Calculated properties

formula; symmetry; system; measured; theory; remark; result
ScMn₂Sb₂; P-3m1, trigonal; (0001) biaxial strain, ε = +1.2%; -; PW91; -; "density of states N(E) averaged over approximately EF ± 0.2 eV 0.814 states/eV per atom; maximum atom-resolved spin moment 3.270 μ_B"
PdPtSbPb; P3m1, trigonal; -; -; PET-OMAD-S (machine-learned potential); -; atomic volume 21.0 A^3/atom
titanium monosilicide; P6₃/mmc, hexagonal; -; TiSi (Pnma): band gap 0 eV (metallic, no gap); DFT-LDA; -; calculated band gap 0.00 eV
ordered Ta₀.₅Nb₀.₅Al₂; P2, monoclinic; -; -; DFT (PBEsol); -; Al-site bond distance averaged over the first neighbor shell 2.977 Å
ZrRh; Pm-3m, cubic; -; volume 17.24 Å³/atom (diffraction); DFT (r2SCAN); -; atomic volume 17.7 A^3/atom
nickel monosulfide; Fm-3m, cubic; (001) biaxial strain, ε = -1%; -; WC; doubtful: the result may have an error that comes from the set-up or the analysis; DOS at the Fermi level 0.627 states/eV per atom
ordered ZnSe₀.₅Te₀.₅; Pmn2₁, orthorhombic; -; -; Stillinger-Weber (force field); -; wavenumber of the lowest-lying optical phonon at the Brillouin zone centre (negative if imaginary) 76.06 cm^-1
wurtzite InN; P63mc; +1.5% biaxial strain in the (0001) plane; unstrained InN (wurtzite, P63mc): a = 3.544, c = 5.718 Å, density 6.88 g/cm³ (300 K); DFT (PBEsol); -; "length of lattice vector a 3.584 Å; c 5.634 Å; theoretical density 6.827 g cm⁻³; mean NN distance 2.168 Å; shortest In–neighbor distance in the first coordination shell 2.168 Å; maximum distance from In to its first-shell neighbors 2.169 Å"
LaIn₂Sn; P4/mmm, tetragonal; -; -; PET-MAD-S 1.6 (machine-learned potential); -; atomic volume 26.7 A^3/atom
Li2O; Fm-3m; at 1.5 GPa; -; GLLB-SC; -; calculated lowest direct band-gap energy E_dir 9.414 eV
chromium trichloride; -; nanosheet, same cell size and shape as CrBr₃; -; PW91; -; electron affinity (EA) 5.50 eV
ZrSe2; -; sheet; -; DFT (PBE); without LO-TO splitting; ω_max(Γ) 250 cm^-1